DFT-LDA gives antiferrodistortive strontium titanate (ε_biax = -3% in the (001) plane) (remark: without LO-TO splitting) a highest-frequency Γ mode without LO–TO splitting of 891 cm⁻¹. In the lab, unstrained SrTiO3 (cubic perovskite, Pm-3m) shows a highest zone-centre phonon of 546.1 cm⁻¹ (single crystal, 300 K, FTIR reflectivity).
revPBE+D3(BJ) gives a two-dimensional crystal of gallium(II) sulfide (uniaxial strain εyy = +1.6%, y in-plane and ⊥ shortest lattice vector) (remark: without LO-TO splitting) a highest-frequency Γ mode without LO–TO splitting of 367 cm⁻¹.
vdW-DF-cx predicts that NiCuZn2 (space group Pmmm) (remark: without LO-TO splitting) has a highest-frequency Γ mode without LO–TO splitting of 261 cm⁻¹.
MACE-MPA-0 (machine-learned potential) predicts that Ir2Si (space group P63/mmc) (at a pressure of 20 GPa) (remark: without LO-TO splitting) has a highest-frequency Γ mode without LO–TO splitting of 378 cm⁻¹.